Relaxed structures from a DFT study of Br on O's site in MoO3 (Pnma)

They can include metastable forms and reference structures, such as a clean host or a free molecule. Learned potentials proposed many of the starting structures, and made any amorphous part.

A periodic cell (BrMo32O95, net moment 1 μB), relaxed in HSE06:
128
Lattice="0 7.3568 -7.8071 0 -7.3568 -7.8071 -13.7642 0 0" pbc="T T T"
Mo -5.425 0.919 -13.994
O -3.785 0.92 -13.813
O -5.931 -0.92 -13.685
O -1.289 -0.909 -13.744
O -7.76 0.919 -13.666
O -12.724 0.923 -13.554
O -9.863 -1.02 -13.446
Mo -8.222 -0.936 -13.328
Mo -1.475 -0.921 -12.031
Mo -1.475 2.762 -12.031
O -5.601 -2.751 -11.795
O -3.113 -0.919 -11.838
O -5.624 0.92 -11.798
O -3.112 2.76 -11.84
O -0.963 -2.755 -11.728
O -12.941 -0.909 -11.688
O -0.957 0.92 -11.715
O -12.941 2.75 -11.685
O -10.773 -2.746 -11.571
O -7.982 -0.91 -11.624
O -10.801 0.92 -11.62
O -7.984 2.748 -11.625
Mo -12.41 -2.756 -11.389
Mo -12.43 0.92 -11.352
Mo -5.402 -2.746 -10.089
Mo -5.401 0.919 -10.091
Mo -5.402 4.584 -10.089
O -3.762 -2.749 -9.893
O -3.76 0.92 -9.922
O -3.762 4.588 -9.893
O -5.923 -4.591 -9.781
O -1.305 -4.568 -9.836
O -7.673 -2.734 -9.771
O -5.909 -0.91 -9.767
O -1.265 -0.903 -9.836
O -5.908 2.749 -9.766
O -1.267 2.743 -9.836
O -7.672 4.573 -9.771
O -9.819 -4.462 -9.733
O -12.614 -2.738 -9.679
O -7.727 0.919 -9.745
O -12.614 4.582 -9.679
O -9.875 -0.929 -9.648
O -12.572 0.919 -9.643
O -9.875 2.768 -9.646
Mo -8.196 -4.571 -9.47
Mo -8.237 -0.917 -9.45
Mo -8.237 2.755 -9.45
Mo -1.509 -4.534 -8.134
Mo -1.483 -0.892 -8.129
Mo -1.484 2.731 -8.13
Mo -1.508 6.374 -8.135
O -3.123 -0.868 -7.952
O -3.123 2.708 -7.951
O -5.634 -6.438 -7.894
O -3.148 -4.577 -7.937
O -5.613 -2.757 -7.893
O -5.611 0.918 -7.894
O -5.612 4.597 -7.893
O -3.147 6.417 -7.937
O -0.997 -6.436 -7.844
O -8.051 -4.565 -7.751
O -13.033 -4.528 -7.806
O -1.016 -2.721 -7.804
O -12.912 -0.912 -7.782
O -0.931 0.92 -7.799
O -12.912 2.752 -7.784
O -1.015 4.561 -7.806
O -13.035 6.369 -7.803
O -8.051 6.403 -7.751
Br -10.424 -6.44 -7.735
O -10.769 -2.796 -7.662
O -8.052 -0.931 -7.737
O -8.05 2.769 -7.737
O -10.77 4.636 -7.663
O -10.739 0.919 -7.645
Mo -12.407 -2.755 -7.478
Mo -12.379 0.92 -7.46
Mo -12.407 4.594 -7.479
Mo -12.75 -6.436 -7.429
Mo -5.414 -2.754 -6.186
Mo -5.411 0.919 -6.186
Mo -5.414 4.593 -6.186
O -3.774 -2.75 -5.997
O -3.774 0.919 -5.992
O -3.774 4.59 -5.997
O -5.932 -4.598 -5.88
O -1.287 -4.607 -5.937
O -5.922 -0.917 -5.878
O -1.264 -0.905 -5.936
O -7.734 0.919 -5.876
O -1.264 2.746 -5.936
O -5.922 2.756 -5.879
O -12.614 -2.757 -5.764
O -7.703 -2.752 -5.849
O -12.614 4.595 -5.765
O -7.702 4.59 -5.849
O -9.887 -0.926 -5.692
O -12.58 0.921 -5.75
O -9.887 2.765 -5.694
O -9.864 -4.5 -5.641
Mo -8.242 -0.916 -5.553
Mo -8.242 2.755 -5.553
Mo -8.223 -4.582 -5.522
Mo -1.471 -0.917 -4.23
Mo -1.471 2.757 -4.23
O -5.601 -2.769 -3.988
O -3.111 -0.918 -4.049
O -5.62 0.92 -3.989
O -3.111 2.759 -4.05
O -0.964 -2.761 -3.921
O -12.93 -0.921 -3.879
O -7.987 -0.916 -3.854
O -0.968 0.92 -3.904
O -12.931 2.762 -3.877
O -7.989 2.754 -3.854
O -10.773 -2.771 -3.764
O -10.769 0.921 -3.665
Mo -12.41 -2.759 -3.582
Mo -12.418 0.92 -3.555
Mo -5.421 0.92 -2.282
O -3.782 0.92 -2.088
O -5.923 -0.927 -1.976
O -1.303 -0.947 -2.03
O -9.818 -1.056 -1.928
O -12.705 0.919 -1.865
O -7.724 0.919 -1.949
Mo -8.195 -0.948 -1.663

A periodic cell (BrMo32O95, charge -1), relaxed in HSE06 with forces of up to 0.24 eV/Å left:
128
Lattice="0 7.3568 -7.8071 0 -7.3568 -7.8071 -13.7642 0 0" pbc="T T T"
Mo -5.41 0.918 -13.987
O -3.774 0.919 -13.794
O -5.917 -0.922 -13.679
O -1.296 -0.914 -13.739
O -7.732 0.919 -13.664
O -12.625 0.919 -13.596
O -9.841 -1.01 -13.47
Mo -8.206 -0.936 -13.327
Mo -1.459 -0.922 -12.028
Mo -1.459 2.759 -12.028
O -5.587 -2.75 -11.79
O -3.1 -0.917 -11.818
O -5.612 0.919 -11.79
O -3.1 2.755 -11.818
O -0.971 -2.757 -11.724
O -12.958 -0.896 -11.661
O -0.952 0.919 -11.727
O -12.958 2.733 -11.66
O -10.752 -2.748 -11.594
O -7.983 -0.909 -11.62
O -10.777 0.919 -11.617
O -7.983 2.746 -11.62
Mo -12.394 -2.76 -11.452
Mo -12.414 0.918 -11.367
Mo -5.388 -2.747 -10.082
Mo -5.386 0.919 -10.082
Mo -5.388 4.584 -10.082
O -3.751 -2.75 -9.882
O -3.749 0.919 -9.911
O -3.751 4.587 -9.882
O -5.907 -4.592 -9.779
O -1.324 -4.579 -9.833
O -7.66 -2.733 -9.771
O -5.897 -0.911 -9.762
O -1.266 -0.896 -9.826
O -5.897 2.748 -9.762
O -1.266 2.734 -9.826
O -7.66 4.571 -9.77
O -9.806 -4.454 -9.726
O -12.595 -2.754 -9.697
O -7.718 0.919 -9.741
O -12.594 4.592 -9.697
O -9.861 -0.932 -9.643
O -12.548 0.919 -9.643
O -9.861 2.769 -9.643
Mo -8.186 -4.571 -9.468
Mo -8.227 -0.918 -9.445
Mo -8.227 2.756 -9.445
Mo -1.508 -4.548 -8.13
Mo -1.472 -0.894 -8.121
Mo -1.471 2.731 -8.121
Mo -1.508 6.385 -8.13
O -5.616 -6.438 -7.889
O -3.152 -4.591 -7.916
O -5.598 -2.758 -7.887
O -3.116 -0.87 -7.937
O -5.598 0.919 -7.888
O -3.115 2.707 -7.937
O -5.598 4.595 -7.887
O -3.152 6.428 -7.916
O -0.999 -6.438 -7.839
O -13.085 -4.561 -7.8
O -8.024 -4.561 -7.751
O -1.027 -2.728 -7.814
O -12.925 -0.905 -7.757
O -0.939 0.919 -7.79
O -12.925 2.742 -7.757
O -1.027 4.566 -7.814
O -13.084 6.398 -7.8
O -8.024 6.399 -7.75
Br -10.375 -6.437 -7.744
O -10.764 -2.803 -7.674
O -8.038 -0.932 -7.731
O -8.037 2.77 -7.731
O -10.763 4.64 -7.674
O -10.728 0.918 -7.641
Mo -12.704 -6.438 -7.487
Mo -12.406 -2.769 -7.533
Mo -12.373 0.918 -7.467
Mo -12.406 4.606 -7.534
Mo -5.398 -2.755 -6.179
Mo -5.395 0.918 -6.178
Mo -5.398 4.592 -6.179
O -3.76 -2.752 -5.987
O -3.76 0.919 -5.984
O -3.76 4.588 -5.987
O -5.917 -4.598 -5.873
O -1.296 -4.606 -5.932
O -5.908 -0.918 -5.872
O -1.264 -0.91 -5.929
O -7.722 0.919 -5.871
O -1.264 2.747 -5.929
O -5.908 2.755 -5.872
O -12.612 -2.758 -5.769
O -7.688 -2.752 -5.846
O -12.612 4.596 -5.769
O -7.688 4.59 -5.846
O -9.841 -4.509 -5.663
O -9.872 -0.926 -5.701
O -12.562 0.919 -5.736
O -9.871 2.764 -5.702
Mo -8.232 -0.917 -5.551
Mo -8.231 2.755 -5.551
Mo -8.205 -4.583 -5.52
Mo -1.46 -0.918 -4.223
Mo -1.46 2.755 -4.223
O -5.587 -2.77 -3.983
O -3.104 -0.922 -4.04
O -5.608 0.919 -3.986
O -3.104 2.759 -4.04
O -0.971 -2.763 -3.917
O -0.979 0.919 -3.904
O -10.751 -2.772 -3.787
O -12.951 -0.91 -3.838
O -7.982 -0.92 -3.85
O -12.951 2.747 -3.838
O -7.982 2.757 -3.85
O -10.746 0.919 -3.681
Mo -12.394 -2.759 -3.644
Mo -12.398 0.918 -3.577
Mo -5.406 0.919 -2.277
O -3.77 0.918 -2.085
O -5.907 -0.927 -1.972
O -1.324 -0.941 -2.025
O -7.712 0.919 -1.955
O -9.806 -1.064 -1.919
O -12.652 0.919 -1.853
Mo -8.186 -0.947 -1.661

A periodic cell (BrMo32O95, charge -1), relaxed in HSE06 with forces of up to 0.28 eV/Å left:
128
Lattice="0 7.3568 -7.8071 0 -7.3568 -7.8071 -13.7642 0 0" pbc="T T T"
Mo -5.412 0.919 -13.987
O -3.775 0.919 -13.797
O -5.917 -0.922 -13.68
O -1.295 -0.918 -13.737
O -7.738 0.919 -13.666
O -12.688 0.919 -13.575
O -9.849 -1.012 -13.46
Mo -8.211 -0.936 -13.332
Mo -1.462 -0.924 -12.026
Mo -1.462 2.761 -12.026
O -5.585 -2.751 -11.791
O -3.104 -0.92 -11.819
O -5.613 0.919 -11.792
O -3.104 2.758 -11.819
O -0.965 -2.757 -11.726
O -12.958 -0.897 -11.666
O -0.962 0.919 -11.721
O -12.958 2.734 -11.666
O -10.748 -2.748 -11.6
O -7.978 -0.908 -11.625
O -10.786 0.919 -11.61
O -7.978 2.746 -11.625
Mo -12.389 -2.758 -11.454
Mo -12.423 0.919 -11.355
Mo -5.388 -2.747 -10.082
Mo -5.386 0.919 -10.084
Mo -5.388 4.584 -10.082
O -3.75 -2.752 -9.882
O -3.748 0.919 -9.915
O -3.75 4.59 -9.882
O -5.908 -4.592 -9.778
O -1.313 -4.572 -9.833
O -7.655 -2.734 -9.772
O -5.894 -0.911 -9.762
O -1.269 -0.896 -9.826
O -5.894 2.749 -9.762
O -1.269 2.733 -9.826
O -7.656 4.571 -9.772
O -9.808 -4.446 -9.732
O -12.586 -2.735 -9.698
O -7.713 0.919 -9.742
O -12.586 4.572 -9.698
O -9.862 -0.931 -9.645
O -12.561 0.919 -9.634
O -9.862 2.769 -9.644
Mo -8.188 -4.57 -9.472
Mo -8.226 -0.918 -9.451
Mo -8.226 2.755 -9.45
Mo -1.493 -4.536 -8.13
Mo -1.477 -0.891 -8.121
Mo -1.477 2.729 -8.121
Mo -1.493 6.373 -8.13
O -5.616 -6.438 -7.889
O -3.135 -4.587 -7.913
O -5.599 -2.758 -7.888
O -3.121 -0.868 -7.937
O -5.597 0.919 -7.889
O -3.121 2.705 -7.937
O -5.599 4.596 -7.888
O -3.135 6.424 -7.913
O -1.003 -6.438 -7.837
O -8.03 -4.56 -7.753
O -13.057 -4.531 -7.784
O -1.02 -2.719 -7.812
O -12.933 -0.901 -7.75
O -0.942 0.919 -7.787
O -12.933 2.738 -7.75
O -1.02 4.557 -7.812
O -13.056 6.368 -7.784
O -8.029 6.397 -7.752
Br -10.418 -6.438 -7.745
O -10.744 -2.787 -7.677
O -8.034 -0.932 -7.735
O -8.034 2.769 -7.735
O -10.744 4.625 -7.677
O -10.727 0.918 -7.639
Mo -12.747 -6.438 -7.458
Mo -12.387 -2.747 -7.543
Mo -12.372 0.919 -7.466
Mo -12.387 4.585 -7.543
Mo -5.398 -2.755 -6.18
Mo -5.396 0.919 -6.179
Mo -5.398 4.593 -6.18
O -3.76 -2.751 -5.99
O -3.76 0.919 -5.982
O -3.76 4.589 -5.99
O -5.917 -4.598 -5.873
O -1.295 -4.601 -5.93
O -5.907 -0.918 -5.872
O -1.265 -0.911 -5.928
O -7.717 0.919 -5.873
O -1.265 2.749 -5.928
O -5.907 2.755 -5.872
O -12.596 -2.758 -5.785
O -7.688 -2.752 -5.845
O -12.595 4.595 -5.785
O -7.688 4.589 -5.845
O -9.849 -4.507 -5.653
O -9.872 -0.923 -5.698
O -12.564 0.918 -5.735
O -9.872 2.761 -5.699
Mo -8.231 -0.916 -5.554
Mo -8.231 2.754 -5.555
Mo -8.211 -4.584 -5.525
Mo -1.461 -0.919 -4.223
Mo -1.461 2.757 -4.223
O -5.586 -2.769 -3.983
O -3.105 -0.924 -4.039
O -5.609 0.919 -3.985
O -3.105 2.761 -4.038
O -0.965 -2.763 -3.919
O -7.978 -0.916 -3.852
O -0.982 0.919 -3.901
O -7.978 2.753 -3.852
O -10.748 -2.772 -3.792
O -12.949 -0.911 -3.848
O -12.949 2.748 -3.848
O -10.755 0.919 -3.672
Mo -12.389 -2.762 -3.646
Mo -12.407 0.919 -3.57
Mo -5.408 0.919 -2.276
O -3.77 0.919 -2.083
O -5.908 -0.927 -1.971
O -1.313 -0.948 -2.026
O -9.808 -1.073 -1.925
O -12.681 0.919 -1.853
O -7.714 0.919 -1.949
Mo -8.188 -0.949 -1.665

A periodic cell (BrMo32O95, charge -3), relaxed in HSE06:
128
Lattice="0 7.3568 -7.8071 0 -7.3568 -7.8071 -13.7642 0 0" pbc="T T T"
Mo -5.433 0.921 -13.975
O -3.792 0.921 -13.785
O -5.919 -0.918 -13.675
O -1.309 -0.932 -13.738
O -12.662 0.921 -13.618
O -7.718 0.921 -13.628
O -9.879 -0.987 -13.512
Mo -8.232 -0.935 -13.397
Mo -1.491 -0.921 -11.934
Mo -1.491 2.762 -11.934
O -0.929 -2.762 -11.771
O -5.606 -2.748 -11.776
O -3.135 -0.916 -11.816
O -5.624 0.922 -11.779
O -0.901 0.92 -11.79
O -3.134 2.757 -11.817
O -12.91 -0.913 -11.696
O -10.807 0.92 -11.66
O -12.91 2.754 -11.694
O -10.778 -2.737 -11.611
O -8.035 -0.907 -11.636
O -8.034 2.75 -11.637
Mo -12.415 -2.756 -11.404
Mo -12.437 0.92 -11.373
Mo -5.417 -2.746 -10.068
Mo -5.416 0.921 -10.069
Mo -5.417 4.588 -10.068
O -3.777 -2.744 -9.866
O -3.776 0.921 -9.887
O -3.777 4.586 -9.865
O -5.915 -4.591 -9.774
O -1.318 -4.586 -9.8
O -5.906 -0.909 -9.76
O -1.292 -0.898 -9.826
O -1.292 2.739 -9.826
O -5.906 2.751 -9.759
O -9.862 -4.463 -9.738
O -12.597 -2.755 -9.69
O -7.66 -2.735 -9.715
O -9.906 -0.927 -9.656
O -12.555 0.92 -9.664
O -7.709 0.921 -9.693
O -9.906 2.769 -9.658
O -12.596 4.597 -9.69
O -7.66 4.577 -9.715
Mo -8.223 -4.567 -9.547
Mo -8.262 -0.913 -9.509
Mo -8.262 2.755 -9.51
Mo -1.538 -4.538 -8.022
Mo -1.497 -0.892 -8.039
Mo -1.497 2.733 -8.038
Mo -1.537 6.379 -8.022
O -5.632 -6.436 -7.876
O -0.931 -6.436 -7.859
O -3.183 -4.561 -7.913
O -5.609 -2.754 -7.873
O -0.962 -2.727 -7.868
O -3.141 -0.879 -7.922
O -5.612 0.921 -7.873
O -0.882 0.92 -7.856
O -3.141 2.72 -7.921
O -5.61 4.597 -7.873
O -0.961 4.567 -7.868
O -3.183 6.403 -7.913
Br -10.421 -6.435 -7.803
O -12.983 -4.576 -7.8
O -8.069 -4.578 -7.767
O -12.872 -0.916 -7.79
O -12.873 2.756 -7.791
O -12.983 6.417 -7.799
O -8.068 6.421 -7.767
O -10.78 -2.808 -7.689
O -8.079 -0.924 -7.736
O -10.738 0.921 -7.68
O -8.08 2.766 -7.737
O -10.78 4.648 -7.689
Mo -12.713 -6.436 -7.494
Mo -12.418 -2.749 -7.5
Mo -12.378 0.92 -7.482
Mo -12.418 4.59 -7.5
Mo -5.424 -2.75 -6.164
Mo -5.425 0.921 -6.163
Mo -5.424 4.593 -6.164
O -3.785 -2.745 -5.962
O -3.787 0.921 -5.96
O -3.784 4.587 -5.962
O -5.919 -4.596 -5.868
O -1.309 -4.585 -5.931
O -5.914 -0.916 -5.866
O -1.29 -0.904 -5.915
O -1.29 2.744 -5.915
O -5.914 2.758 -5.866
O -12.611 -2.763 -5.789
O -7.682 -2.754 -5.805
O -12.564 0.921 -5.771
O -7.712 0.921 -5.81
O -12.611 4.602 -5.788
O -7.682 4.597 -5.804
O -9.88 -4.528 -5.705
O -9.915 -0.922 -5.724
O -9.916 2.764 -5.724
Mo -8.232 -4.58 -5.591
Mo -8.267 -0.915 -5.622
Mo -8.267 2.758 -5.623
Mo -1.487 -0.916 -4.134
Mo -1.487 2.757 -4.134
O -5.606 -2.767 -3.969
O -0.929 -2.754 -3.963
O -3.131 -0.918 -4.011
O -5.62 0.922 -3.97
O -3.132 2.759 -4.012
O -12.894 -0.921 -3.89
O -8.03 -0.927 -3.856
O -0.919 0.92 -3.946
O -12.894 2.762 -3.889
O -8.03 2.77 -3.857
O -10.778 -2.778 -3.804
O -10.768 0.92 -3.72
Mo -12.415 -2.759 -3.597
Mo -12.417 0.92 -3.588
Mo -5.434 0.921 -2.261
O -3.795 0.921 -2.056
O -5.914 -0.924 -1.967
O -1.317 -0.93 -1.992
O -9.862 -1.051 -1.93
O -12.669 0.919 -1.884
O -7.719 0.921 -1.917
Mo -8.223 -0.947 -1.739

A periodic cell (BrMo32O95, charge -3), relaxed in HSE06 with forces of up to 0.17 eV/Å left:
128
Lattice="0 7.3568 -7.8071 0 -7.3568 -7.8071 -13.7642 0 0" pbc="T T T"
Mo -5.432 0.921 -13.979
O -3.795 0.921 -13.793
O -5.925 -0.919 -13.677
O -1.309 -0.934 -13.736
O -12.683 0.921 -13.578
O -7.738 0.921 -13.642
O -9.877 -1.013 -13.481
Mo -8.235 -0.936 -13.369
Mo -1.49 -0.92 -11.94
Mo -1.49 2.761 -11.94
O -0.927 -2.761 -11.773
O -5.606 -2.747 -11.782
O -3.138 -0.916 -11.823
O -5.626 0.921 -11.783
O -0.91 0.921 -11.788
O -3.138 2.757 -11.823
O -12.912 -0.912 -11.694
O -12.912 2.753 -11.693
O -10.773 -2.739 -11.608
O -8.02 -0.904 -11.631
O -10.798 0.921 -11.648
O -8.02 2.746 -11.632
Mo -12.413 -2.756 -11.406
Mo -12.433 0.921 -11.374
Mo -5.41 -2.745 -10.073
Mo -5.409 0.921 -10.073
Mo -5.41 4.587 -10.073
O -3.773 -2.743 -9.874
O -3.772 0.921 -9.897
O -3.773 4.584 -9.874
O -5.916 -4.59 -9.777
O -1.319 -4.578 -9.809
O -5.908 -0.909 -9.76
O -1.298 -0.897 -9.831
O -1.298 2.738 -9.831
O -5.909 2.751 -9.76
O -9.843 -4.441 -9.748
O -12.592 -2.739 -9.695
O -7.664 -2.732 -9.739
O -9.899 -0.926 -9.655
O -12.561 0.92 -9.666
O -7.717 0.921 -9.704
O -9.899 2.768 -9.655
O -12.592 4.581 -9.695
O -7.664 4.575 -9.739
Mo -8.214 -4.565 -9.525
Mo -8.257 -0.913 -9.49
Mo -8.258 2.755 -9.49
Mo -1.528 -4.534 -8.032
Mo -1.498 -0.89 -8.046
Mo -1.498 2.731 -8.046
Mo -1.528 6.375 -8.033
O -5.638 -6.436 -7.882
O -0.967 -6.436 -7.871
O -3.177 -4.558 -7.913
O -5.612 -2.755 -7.879
O -0.974 -2.714 -7.87
O -3.146 -0.874 -7.926
O -5.613 0.921 -7.878
O -0.884 0.921 -7.857
O -3.146 2.715 -7.925
O -5.612 4.597 -7.879
O -0.974 4.555 -7.87
O -3.176 6.399 -7.913
Br -10.412 -6.436 -7.773
O -8.061 -4.57 -7.773
O -12.997 -4.527 -7.809
O -12.884 -0.91 -7.792
O -12.884 2.751 -7.793
O -12.997 6.368 -7.808
O -8.061 6.412 -7.772
O -10.768 -2.789 -7.682
O -8.072 -0.928 -7.737
O -10.741 0.921 -7.68
O -8.073 2.77 -7.737
O -10.768 4.63 -7.682
Mo -12.758 -6.436 -7.451
Mo -12.411 -2.753 -7.493
Mo -12.384 0.921 -7.477
Mo -12.411 4.594 -7.493
Mo -5.419 -2.752 -6.169
Mo -5.419 0.921 -6.167
Mo -5.419 4.594 -6.169
O -3.783 -2.744 -5.97
O -3.784 0.921 -5.966
O -3.783 4.586 -5.97
O -5.925 -4.596 -5.871
O -1.308 -4.582 -5.929
O -5.918 -0.916 -5.869
O -1.294 -0.899 -5.915
O -1.294 2.74 -5.915
O -5.918 2.758 -5.87
O -12.605 -2.75 -5.78
O -7.693 -2.756 -5.822
O -12.564 0.921 -5.766
O -7.721 0.921 -5.834
O -12.604 4.591 -5.78
O -7.693 4.598 -5.822
O -9.877 -4.502 -5.674
O -9.91 -0.919 -5.716
O -9.91 2.761 -5.716
Mo -8.235 -4.579 -5.563
Mo -8.263 -0.915 -5.606
Mo -8.263 2.757 -5.606
Mo -1.485 -0.917 -4.138
Mo -1.485 2.758 -4.138
O -5.606 -2.768 -3.975
O -0.927 -2.754 -3.966
O -3.133 -0.919 -4.015
O -5.619 0.921 -3.976
O -3.133 2.76 -4.015
O -12.898 -0.92 -3.88
O -8.015 -0.924 -3.866
O -0.92 0.92 -3.943
O -12.898 2.761 -3.879
O -8.015 2.766 -3.866
O -10.773 -2.776 -3.801
O -10.768 0.92 -3.699
Mo -12.413 -2.76 -3.599
Mo -12.421 0.92 -3.57
Mo -5.429 0.921 -2.266
O -3.793 0.921 -2.062
O -5.916 -0.925 -1.97
O -1.319 -0.938 -2.001
O -9.843 -1.074 -1.94
O -12.678 0.92 -1.874
O -7.723 0.921 -1.938
Mo -8.214 -0.95 -1.716

A periodic cell (BrMo32O95, charge -2, net moment 1 μB), relaxed in HSE06 with forces of up to 0.23 eV/Å left:
128
Lattice="0 7.3568 -7.8071 0 -7.3568 -7.8071 -13.7642 0 0" pbc="T T T"
Mo -5.412 0.919 -13.983
O -3.772 0.919 -13.783
O -5.899 -0.92 -13.68
O -1.301 -0.918 -13.735
O -12.698 0.919 -13.596
O -7.711 0.919 -13.641
O -9.851 -1.024 -13.468
Mo -8.21 -0.939 -13.362
Mo -1.47 -0.924 -12.023
Mo -1.47 2.761 -12.023
O -5.573 -2.748 -11.785
O -3.109 -0.919 -11.814
O -5.604 0.919 -11.784
O -3.109 2.756 -11.814
O -0.976 -2.756 -11.721
O -12.963 -0.896 -11.672
O -0.968 0.919 -11.722
O -12.963 2.734 -11.672
O -10.754 -2.747 -11.596
O -7.99 -0.904 -11.626
O -10.799 0.919 -11.629
O -7.99 2.742 -11.626
Mo -12.393 -2.758 -11.451
Mo -12.431 0.919 -11.362
Mo -5.388 -2.748 -10.077
Mo -5.389 0.919 -10.077
Mo -5.388 4.585 -10.077
O -3.747 -2.751 -9.869
O -3.747 0.919 -9.901
O -3.747 4.588 -9.869
O -5.886 -4.592 -9.781
O -1.317 -4.572 -9.831
O -5.878 -0.913 -9.762
O -1.274 -0.895 -9.822
O -1.274 2.732 -9.822
O -5.878 2.75 -9.761
O -9.817 -4.452 -9.744
O -12.593 -2.727 -9.696
O -7.633 -2.735 -9.74
O -7.682 0.919 -9.698
O -12.593 4.565 -9.695
O -7.633 4.573 -9.739
O -9.873 -0.92 -9.647
O -12.563 0.919 -9.639
O -9.873 2.757 -9.647
Mo -8.188 -4.568 -9.52
Mo -8.232 -0.914 -9.484
Mo -8.232 2.752 -9.484
Mo -1.5 -4.541 -8.126
Mo -1.484 -0.894 -8.116
Mo -1.484 2.731 -8.116
Mo -1.5 6.378 -8.126
O -5.603 -6.438 -7.885
O -3.14 -4.588 -7.911
O -5.586 -2.761 -7.882
O -3.126 -0.87 -7.93
O -5.584 0.918 -7.881
O -3.126 2.707 -7.93
O -5.587 4.599 -7.882
O -3.14 6.425 -7.912
Br -10.393 -6.438 -7.751
O -1.011 -6.438 -7.839
O -8.036 -4.572 -7.772
O -13.058 -4.524 -7.799
O -1.033 -2.721 -7.808
O -0.95 0.919 -7.783
O -1.033 4.559 -7.808
O -13.058 6.362 -7.799
O -8.036 6.41 -7.771
O -10.749 -2.784 -7.681
O -12.938 -0.901 -7.747
O -8.045 -0.933 -7.733
O -12.938 2.738 -7.747
O -8.045 2.771 -7.733
O -10.749 4.621 -7.681
O -10.739 0.919 -7.639
Mo -12.734 -6.438 -7.484
Mo -12.391 -2.748 -7.538
Mo -12.38 0.919 -7.466
Mo -12.39 4.585 -7.538
Mo -5.398 -2.756 -6.175
Mo -5.397 0.919 -6.173
Mo -5.398 4.593 -6.175
O -3.756 -2.756 -5.977
O -3.757 0.918 -5.969
O -3.756 4.594 -5.977
O -5.899 -4.6 -5.874
O -1.301 -4.601 -5.928
O -5.886 -0.92 -5.874
O -1.271 -0.912 -5.922
O -1.271 2.749 -5.922
O -5.885 2.758 -5.875
O -12.599 -2.761 -5.78
O -7.659 -2.759 -5.819
O -7.687 0.919 -5.836
O -12.599 4.598 -5.78
O -7.659 4.597 -5.819
O -9.851 -4.495 -5.661
O -9.883 -0.922 -5.707
O -12.573 0.919 -5.728
O -9.883 2.759 -5.707
Mo -8.21 -4.58 -5.555
Mo -8.237 -0.916 -5.602
Mo -8.237 2.754 -5.602
Mo -1.469 -0.92 -4.216
Mo -1.469 2.757 -4.216
O -5.573 -2.772 -3.978
O -3.111 -0.925 -4.033
O -5.594 0.919 -3.982
O -3.111 2.762 -4.033
O -0.976 -2.764 -3.914
O -7.984 -0.924 -3.866
O -0.99 0.919 -3.898
O -7.983 2.762 -3.866
O -10.754 -2.772 -3.788
O -12.949 -0.918 -3.84
O -12.949 2.755 -3.841
O -10.757 0.919 -3.677
Mo -12.393 -2.762 -3.644
Mo -12.406 0.919 -3.59
Mo -5.408 0.919 -2.274
O -3.767 0.919 -2.073
O -5.886 -0.927 -1.974
O -1.317 -0.948 -2.024
O -9.816 -1.067 -1.936
O -12.686 0.919 -1.862
O -7.685 0.919 -1.937
Mo -8.188 -0.951 -1.712
